First-principles data

## F4Tl2Zn in I4/mmm, tetragonal, (100) facet, 6.2 Å film
r2SCAN+SOC results
computed smallest direct gap: 3.139 eV

## CNNbZr in P3m1, trigonal
hybrid DFT (HSE06) results
elastic constant C33: 614.7 GPa
elastic constant C44: 139.9 GPa
Poisson's ratio (Hill average): 0.244

## Hf3S2Se2Te2 in C2, monoclinic, 2D slab, 1 layer
HSE12s results
electron affinity: 4.89 eV

## AgBi6Pt in R-3, rhombohedral, (11-20) facet, 3.5 Å film
hybrid DFT (HSE06) results
remark: doubtful
work function: 4.42 eV

## chalcopyrite copper indium disulfide, Se atom occupying an In lattice site (Se(In)), 1 in 8
DFT-PBEsol results
computed gap between filled and empty levels: 0.000 eV

## Ca3O12SrZr4 in Pm, monoclinic
rigid-ion Morse (force field) results
volume: 13.2 Å³ per atom

## bismuth indate (BiInO3) in Pna2_1, orthorhombic, (100) facet, 11.9 Å film
HSEsol results
ionization potential: 6.85 eV

## MgHgS2 in Pna21
HSE12s results
computed smallest direct gap: 2.456 eV

## CI12Zr6 in R-3, rhombohedral, Te atom occupying an I lattice site (Te(I)) (3-fold site), 1 in 24
DFT (r2SCAN) results
lattice constant a: 14.81 Å
lattice constant c: 10.26 Å
mean distance from the doped site to its 2 nearest neighbours: 2.833 Å
change in volume per atom: -1.200 %

## yttrium monoaluminate (YAlO3) in Pnma, orthorhombic, Pd atom occupying an Al lattice site (Pd(Al)), 1 in 8
DFT-PBEsol results
net spin moment of the cell: 1 μB
largest spin moment on one atom: 0.548 μB

## CoHf5Zn4 in P4/mmm, tetragonal, (110) facet, 6.8 Å film
r2SCAN+rVV10 results
work function: 4.41 eV

## Au5CaLa4 in P4/mmm, tetragonal, (110) facet, 10.4 Å film
optB88-vdW results
density of states within about 0.2 eV of the Fermi level: 0.870 states/eV per atom

## CuGa3Nd in I4mm, tetragonal
DFT (r2SCAN) results
volume: 18.4 Å³ per atom
observed: volume = 18.29 Å³/atom (200 K, diffraction)

## BiCuS3Sr in P2_1/m, monoclinic, (010) facet, 5.9 Å film
DFT-PBEsol results
ionization potential: 4.37 eV

## SSe2Te2Zn5 in Cm, monoclinic, neutral Te self-interstitial (Te(i)), 30-atom cell, from the pure elements
MS1 results
remark: doubtful: it includes the strain energy of another functional's geometry
defect formation energy: 2.69 eV

## CsFS2Th in P2_1/m, monoclinic, (010) facet, 10.4 Å film
DFT (r2SCAN) results
electron affinity: 2.14 eV

## AgRh4Sn3Sr2 in P-4m2, tetragonal, neutral Sn vacancy (V(Sn)) (4-fold site), 30-atom cell, from the pure elements
PET-MAD-S 1.6 (machine-learned potential) results
defect formation energy: 2.91 eV

## Al5Co4Ni in P4/mmm, tetragonal, (110) facet, 6.0 Å film
HSEsol results
remark: doubtful: it includes the strain energy of another functional's geometry
surface energy: 2.51 J/m²

## Ca3Cu2Sb4Zn2 in P-3m1, trigonal, Ga atom occupying a Zn lattice site (Ga(Zn)), 1 in 6
SevenNet-l3i5 (machine-learned potential) results
substitution energy: 0.21 eV

## Y4Zn3Ga in R-3m
r2SCAN+SOC results
density of states within about 0.4 eV of the Fermi level: 0.692 states/eV per atom

## TaTi4Tl3 in Cmmm, orthorhombic
PET-OMat-S (machine-learned potential) results
remark: doubtful: the cell and its end members may not have kept one structure
energy of mixing from Ti5Tl3 and Ta5Tl3 in the Cmmm structure: -74.63 meV/atom

## Co3FeZr4 in I4/mmm, tetragonal
DFT (r2SCAN) results
volume: 16.4 Å³ per atom

## AlGa3P3Sb in R3m, rhombohedral, (11-20) facet, 9.9 Å film
DFT-PBEsol results
surface energy: 0.68 J/m²

## As2GaIn in I-42d, tetragonal, (110) facet, 10.4 Å film
DFT-PBEsol results
ionization potential: 4.90 eV

## Ca4Mg in P-421c, (110) surface, 5.0 Å film
PET-OMat-S (machine-learned potential) results
surface energy: 0.41 J/m²

## As4SSc5 in I4/m, tetragonal
DFT (LDA) results
remark: doubtful: it includes the strain energy of another functional's geometry
energy of formation: -1.59 eV per atom

## Cl6GeLi2Pb in R3, rhombohedral, neutral antisite Ge on the Li sublattice (Ge(Li)) (site 2 of 2), 40-atom cell
BEEF-vdW results
net spin moment of the cell: 0.999 μB
largest spin moment on one atom: 0.112 μB

## InAlTe3 in R3m, Pb substituting for Al, 1 in 7
rVV10 results
remark: doubtful: the result may have an error that comes from the set-up or the analysis
density of states within about 0.4 eV of the Fermi level: 0.338 states/eV per atom

## BiBr6CsGe in P312, trigonal, Sb atom occupying a Bi lattice site (Sb(Bi)), 16.7% Sb
hybrid DFT (HSE06) results
computed widest gap near the Fermi level: 3.470 eV
computed gap between filled and empty levels: 3.470 eV

## bcc wolfram, La at a substitutional site (La(W)), 1 in 32
DFT-PBEsol results
substitution energy: 3.90 eV

## PdPt5Se12 in C2/m, monoclinic, neutral Pt self-interstitial (Pt(i)), 36-atom cell, from the pure elements
DFT (LDA) results
remark: doubtful: it includes the strain energy of another functional's geometry
defect formation energy: 1.14 eV

## Ni2SnY2, thin (010)-oriented layer, about 11 Å thick, with Pt for the outermost Ni
hybrid DFT (HSE06) results
density of states within about 0.2 eV of the Fermi level: 0.447 states/eV per atom